Within HSE06, Sn2GeSi11 in P1, no. 1 is found to have a DOS within ~0.4 eV of EF of 0.085 states/eV per atom.
Within r2SCAN+rVV10, As substituting for S (site 5 of 6) in HfZrPtS6 in P3m1 (1 in 24) is found to have a total magnetization of the cell of 1 Bohr magnetons and a largest local magnetic moment (spin contribution) of 0.211 Bohr magnetons.
The point defect P_Se (site 2 of 2) in Ge6S3Se2Te in Cm, no. 8 (1 in every 6 substituted) was studied in PBEsol, where its calculated ε(lowest unoccupied) − ε(highest occupied) equals 0.000 eV.
A 2D sheet of Ta2WS5Se in Cm, no. 8 (1-layer) was studied in r2SCAN+rVV10, where its DOS within ~0.2 eV of EF equals 0.542 states/eV per atom.
Y substituting for Np in NpH3 in P-3m1 (1 in 12) was studied in optPBE-vdW, where its DOS within ~0.4 eV of EF equals 0.823 states/eV per atom, its spin polarization near the Fermi level equals 9.70 %, its total magnetization of the cell equals 4.041 Bohr magnetons and its largest local magnetic moment (spin contribution) equals 3.561 Bohr magnetons.
WPd4 in R-3m, no. 166 was studied in r2SCAN, where its a-axis length equals 2.771 Å, its cell length c equals 33.94 Å, its ρ_calc equals 13.45 g/cm3, its average nearest-neighbor distance ⟨dNN⟩ equals 2.744 Å and its shortest interatomic contact equals 2.727 Å.
Experimentally, ScNbO4 (P2/c) has an optical gap of 4.8 eV (from a fit with excitons, not a Tauc plot, at room temperature, by diffuse reflectance, on a powder). The point defect Bi_Nb in wolframite-type ScNbO4 (1 in every 4 substituted) was studied in HSE06, where its calculated maximum gap around the Fermi energy equals 4.007 eV and its calculated ε(lowest unoccupied) − ε(highest occupied) equals 4.007 eV.
The point defect Pt_Co in Heusler Co2FeSi (1 in every 16 substituted) was studied in r2SCAN (remark: doubtful), where its DOS within ~0.4 eV of EF equals 0.497 states/eV per atom.